Computed values

Crystal	Space group	Case	Method	Volume [Å³/atom]	observed
Ta2O5	Pmmn	-0.5% biaxial strain in the (001) plane	PET-OMAD-S (machine-learned potential)	13.7	unstrained Ta2O5 (Pmmm): volume = 12.73 Å³/atom (diffraction)
Li4GeO4	#2	-	rigid-ion Morse (force field)	10.3	Li4GeO4 (Cmcm): volume = 9.60 Å³/atom (diffraction)
CaGe2	Cmmm	-	PBEsol	22.6	-
ErCoGa5	#123	-	PBE	17.3	-
Al3PAs2	#119	uniaxial strain ε = +3.6% along [001]	PET-OMat-S (machine-learned potential)	22.9	-
MgCd5O6	Cm	-	MACE-MPA-0 (machine-learned potential)	16.1	-
CdZnSi4O10	#38	-	PBEsol	10.1	-
Pb2TiZrO6	#123	-	LDA	12.8	-
Pb3Cu3Sb2WO14	#150	-	PBE	15.6	-
Co2ZrSi2	#139	-	r2SCAN	13.3	-
geikielite (MgTiO3)	-	external pressure of 2.5 GPa	PBE	10.5	MgTiO3 (R-3) at ambient pressure: volume = 10.25 Å³/atom (diffraction)
Hf2TaNbC4	#12	biaxial ε∥ = -1.5%, (001) plane	r2SCAN	11.5	-
MnFePd6	#123	-	PET-OMat-S (machine-learned potential)	14.9	-
cuprite Cu2O	-	-	PBEsol	12.5	volume = 12.97 Å³/atom (diffraction)
ZB GaAs	-	-	PBEsol	23.0	volume = 22.59 Å³/atom (diffraction)
NiFe	#166	-	PBEsol	10.3	NiFe (P4/mmm): volume = 11.49 Å³/atom (diffraction)
HfTi3C2N2	#25	uniaxial strain ε = -3% along [010]	PET-OMAD-S (machine-learned potential)	10.0	-
Li2Be2CTe	P4mm	at 15 GPa	PW91	11.0	-
ZB InP	-	-	PBE	26.4	volume = 25.03 Å³/atom (diffraction)
Ru2Nb2CN3	#139	external pressure of 10 GPa	r2SCAN	10.1	-
Zr2NbCN2	Pm	-	r2SCAN	12.8	-
BaCaTi2O6	#123	P4/mmm ordering, 33% unlike pairs	PET-OMAD-S (machine-learned potential)	11.9	-
rutile TiO2	-	-	PBE+U	11.0	volume = 10.41 Å³/atom (diffraction)
MgCuO3	#148	-	SevenNet-0 (machine-learned potential)	10.0	-